Computed values

crystal & space group & case & expt. & theory & volume [A^3/atom] \\
\hline
C$_{18}$H$_{4}$Br$_{4}$N$_{4}$S$_{4}$ & No. 2 & - & - & r2SCAN+D3(BJ) & 14.4 \\
AgAlTiTe$_{4}$ & No. 82 & - & - & DFT-r2SCAN & 33.0 \\
C$_{2}$Si$_{3}$ & No. 74 & at 3 GPa & - & PET-MAD-S 1.6 (machine-learned potential) & 11.8 \\
PdAu$_{3}$Ga$_{6}$ & No. 156 & at 12 GPa & - & DFT-r2SCAN & 16.7 \\
fcc titanium & - & - & Ti (P63/mmc): volume = 17.66 Å³/atom (diffraction) & SevenNet-l3i5 (machine-learned potential) & 17.3 \\
Ca3GeO & Imma & +1% uniaxial strain along [100] & unstrained Ca3GeO (Pm-3m): volume = 21.14 Å³/atom (diffraction) & DFT-r2SCAN & 21.0 \\
MgCdZnSe$_{2}$S & No. 1 & P1 order with 56% unlike pairs & - & SevenNet-l3i5 (machine-learned potential) & 25.5 \\
BaTiP2 & R-3m & - & - & OFR2 & 22.2 \\
Ni6In2Sn4BiSb & P1 & - & - & PET-OMat-S (machine-learned potential) & 18.6 \\
ordered Mg$_{0.4}$Cd$_{0.2}$Zn$_{0.4}$Se & No. 119 & - & - & DFT-r2SCAN & 25.3 \\
SiCl$_{2}$F$_{3}$I & No. 64 & at 0.5 GPa & - & rVV10 & 21.7 \\
Hf$_{3}$Zr$_{2}$NbN$_{6}$ & No. 156 & - & - & PET-OMAD-S (machine-learned potential) & 11.3 \\
C$_{2}$H$_{4}$N$_{2}$Se$_{2}$ & No. 14 & - & - & r2SCAN+D3(BJ) & 13.4 \\
USi3 & Pm-3m & +1% biaxial strain in the (001) plane & unstrained USi3 (Pm-3m): volume = 16.44 Å³/atom (diffraction) & LDA+SOC & 15.9 \\
Hf2TaTiO8 & C222 & - & - & DFT-r2SCAN & 13.3 \\
BaSr$_{2}$Ti$_{3}$O$_{9}$ & No. 164 & - & - & DFT-PBEsol & 12.1 \\